DFT results

fluorite-type F₂Mg [Fm-3m]
functional: r2SCAN
elastic shear modulus: 40 GPa
tensile modulus: 108 GPa
experiment: F2Mg (P42/mnm): shear modulus 54.7 GPa (298 K, ultrasonic pulse superposition), Young's modulus 114 GPa (298 K, Irtran 1)

Ge₂Rh₃Sc [P-3m1]
functional: r2SCAN
V/N: 14.9 Å³/atom

(010)-oriented AlSi₅Ta₃ surface [C2]
functional: PBEsol
surface formation energy: 2.53 J/m²

(100)-oriented Rh₂SbScTeZr surface [P-4m2]
functional: r²SCAN+rVV10
remark: may be polar
surface formation energy: 1.70 J/m²